Simulation summary

| Compound | Symmetry | System | Functional | Remark | Result | expt. |
|---|---|---|---|---|---|---|
| InAlPBi | R3m | -1.5% biaxial strain in the (0001) plane | DFT (PBEsol) | doubtful | density of states N(E) averaged over approximately E_F ± 0.2 eV 0.033 states/eV per atom | - |
| ε-FeSi | - | under uniaxial strain of -3% in the [001] direction | DFT (PBEsol) | - | atomic volume 10.5 Å³/atom | - |
| ordered In₀.₇₅Ga₀.₂₅P₀.₇₅As₀.₂₅ | Pmm2, #25 | ε_biax = -2.4% in the (001) plane | DFT (PBEsol) | - | unit-cell edge length a 4.006 Å; b lattice parameter 8.042 Å; unit-cell parameter c 5.956 Å; mass per unit volume 5.037 g/cc; average distance from each atom to its closest neighbor 2.454 Å; smallest first-neighbour distance of indium 2.522 Å | - |
| Sb | Cmmm, #65 | - | TPSS | - | density of states N(E) averaged over approximately E_F ± 0.4 eV 0.536 states/eV per atom; relative total energy (I41/amd phase taken as zero) -50.61 meV per atom | - |
| ordered Hf₀.₅Zr₀.₅O₂ | P4̄m2, #115 | ε_biax = -0.5% in the (110) plane | GW (G0W0@PBE) | - | calculated minimum vertical band gap 5.886 eV | - |
| S₂Zr | P2₁/c, #14 | under uniaxial strain of +0.75% in the [001] direction | DFT (PBEsol) | - | unit-cell edge length a 6.046 Å; b lattice parameter 6.326 Å; unit-cell parameter c 6.346 Å; mass per unit volume 4.309 g/cc; average distance from each atom to its closest neighbor 2.519 Å; smallest first-neighbour distance of zirconium 2.472 Å | unstrained S2Zr (C6 (CdI2 type), P-3m1): density = 3.87 g/cm³ (298 K) |
| Pd2Ge | P63/mmc | - | PET-OMat-S (machine-learned potential) | - | atomic volume 15.3 Å³/atom | - |
| SnZrO3 | Pm-3m | on the lattice of PbZrO3 | SCAN | - | calculated minimum vertical band gap 2.083 eV | - |
| ordered PbZr₀.₅Ti₀.₅O₃ | P4mm, #99 | - | PW91 | - | calculated electronic band gap 2.43 eV | - |
| NaO₃Sb | R3c, #161 | - | DFT-LDA | - | ΔE_f -1.82 eV/atom | - |
| wurtzite BN | - | - | DFT-LDA | - | atomic volume 5.7 Å³/atom | BN (F-43m): volume = 5.91 Å³/atom (diffraction) |
| BLaPt₃ | P6/mmm, #191 | +1.6% (0001) biaxial strain, out-of-plane dimension fixed | r2SCAN meta-GGA | - | calculated electronic band gap 0.00 eV | - |
| Cd2BeSSe2 | I-4m2 | - | SevenNet-l3i5 (machine-learned potential) | - | softest optical mode frequency at q = 0 (negative if unstable) 43.83 cm-1 | - |
| MoN₂Ti | P6₃/mmc, #194 | - | PET-OMAD-S (machine-learned potential) | - | softest optical mode frequency at q = 0 (negative if unstable) 130.8 cm-1 | - |
| Si2Sb2O | Cmc21 | - | r2SCAN meta-GGA | - | calculated minimum vertical band gap 0.452 eV | - |
| Si5CGe4 | I-4m2 | -1% biaxial strain in the (001) plane | DFT (PBE) | - | calculated electronic band gap 0.00 eV | - |
| C₅NbW₄ | P6̄m2, #187 | - | DFT (PBEsol) | - | atomic volume 10.5 Å³/atom | - |
| rock-salt TaC | Fm-3m | -3% biaxial strain in the (001) plane | DFT-LDA | - | density of states N(E) averaged over approximately E_F ± 0.2 eV 0.289 states/eV per atom; mean magnitude of the group velocity on the Fermi surface 10.12 10⁵ m/s; ΔE vs. the undeformed cell 65.48 meV per atom; direction-averaged in-plane stress σ_ip (positive for tension) -33.50 GPa | - |
| BiPb | P4/mmm, #123 | at the lattice parameters of NaBi | optB88-vdW | - | bulk modulus B_0 75 GPa | - |
| CGeSeZn | I2₁2₁2₁, #24 | +4.5% (100) biaxial strain, out-of-plane dimension fixed | DFT (PBEsol) | doubtful: the gap is so narrow that the bands may be inverted | conduction-band effective mass 0.37 m0 | - |
| α-NaH2N | Fddd | - | DFT (PBE) | - | calculated minimum vertical band gap 2.014 eV | - |
| PtSeTe | P3m1, #156 | - | rev-vdW-DF2 | - | density of states N(E) averaged over approximately E_F ± 0.2 eV 0.348 states/eV per atom | - |
| Co₃Fe₄Ni | Im3̄m, #229 | under uniaxial strain of +2% in the [111] direction | DFT (PBE) | - | density of states N(E) averaged over approximately E_F ± 0.2 eV 1.059 states/eV per atom; spin polarization near E_F -71.79 %; maximum site-projected spin moment 2.767 μ_B; ΔE vs. the undeformed cell 3.664 meV per atom; applied uniaxial stress (σ > 0 for tension) 5.230 GPa | - |
| LiO₄PZn | I4̄, #82 | - | PET-OMat-S (machine-learned potential) | - | atomic volume 12.3 Å³/atom | LiO4PZn (Cc): volume = 11.97 Å³/atom (diffraction) |
| LaZr3Si4 | Pm | -2.25% biaxial strain in the (001) plane | PET-MAD-S 1.6 (machine-learned potential) | - | atomic volume 19.0 Å³/atom | - |
| HfSi₄Ta₃ | Pmm2, #25 | - | DFT (PBE) | - | density of states N(E) averaged over approximately E_F ± 0.2 eV 0.459 states/eV per atom | - |
| As₂GaIn₂P | I4̄m2, #119 | - | PET-MAD-S 1.6 (machine-learned potential) | - | ΔE_f -0.39 eV/atom | - |
| Hg₂Sb₂Te₅ | P3̄m1, #164 | P3̄m1 ordering, 29% unlike pairs | r2SCAN meta-GGA | - | density of states N(E) averaged over approximately E_F ± 0.4 eV 0.270 states/eV per atom | - |
| GaSe | Fm3̄m, #225 | - | r2SCAN+D3(BJ) | - | ΔE_f -0.41 eV/atom | GaSe (P-6m2): formation enthalpy = -159 kJ/mol (298 K) |
| PbS₆TiV | - | 2D sheet | DFT (PBE) | - | E_vac − E_F 5.99 eV | - |
| ordered LiTa₀.₅Nb₀.₅O₃ | C2/m, #12 | under uniaxial strain of +1.2% in the [100] direction | DFT (PBEsol) | - | unit-cell edge length a 5.098 Å; b lattice parameter 9.553 Å; unit-cell parameter c 10.10 Å; mass per unit volume 5.310 g/cc; average distance from each atom to its closest neighbor 1.978 Å; smallest first-neighbour distance of niobium 1.951 Å | - |
| NbS2 | - | sheet | DFT (PBE) | without LO-TO splitting | maximum zone-center phonon frequency (no LO-TO splitting) 377 cm-1 | - |